| Crystal | Space group | Case | Functional | Cell volume per atom [Å³ per atom] | measured |
|---|---|---|---|---|---|
| 2H-GaP | - | ε_biax = -0.75% in the (0001) plane | DFT (PBEsol) | 20 | unstrained GaP (F-43m): volume 20.24 Å³/atom (diffraction) |
| Pb5S4Se | I4/mmm, #139 | - | DFT-LDA | 26 | - |
| Co3PdPt3 | R3, #146 | - | revPBE | 14 | - |
| Te4TiZr | P-3m1, #164 | - | DFT-LDA | 26 | - |
| NaLiTi2O4 | C2/m | -2% biaxial strain in the (001) plane | MACE-MPA-0 (machine-learned potential) | 10 | - |
| Na2BaMgP2O8 | P-3 | -0.75% biaxial strain in the (0001) plane | PET-MAD-S 1.6 (machine-learned potential) | 12 | unstrained Na2BaMgP2O8 (P-3): volume 12.17 Å³/atom (diffraction) |
| MoN2W | Imm2, #44 | - | PET-OMAD-S (machine-learned potential) | 10 | - |
| B20 CoGe | P213 | at 8 GPa | DFT (r2SCAN) | 12 | - |
| NbO4Sc | Cmmm, #65 | - | SevenNet-l3i5 (machine-learned potential) | 12 | - |
| MoSi2-type AlAu2 | - | - | PET-OMAD-S (machine-learned potential) | 16 | - |
| In2SeTe | Cm, #8 | - | PBE+D3(BJ) | 32 | - |
| CoZnV4O8 | I-4 | - | PBE+U | 11 | - |
| AlC2Ta3 | P63/mmc, #194 | - | DFT (PBEsol) | 13 | volume 13.32 Å³/atom (293 K, diffraction) |
| zinc-blende CdTe | F-43m | - | PBEsol+D3(BJ) | 33 | volume 34.01 Å³/atom (diffraction) |
| hexagonal CuSe | - | - | PET-MAD-S 1.6 (machine-learned potential) | 20 | volume 19.31 Å³/atom (diffraction) |
| Mg3Na2Te4 | P-43m, #215 | - | PET-OMAD-S (machine-learned potential) | 33 | - |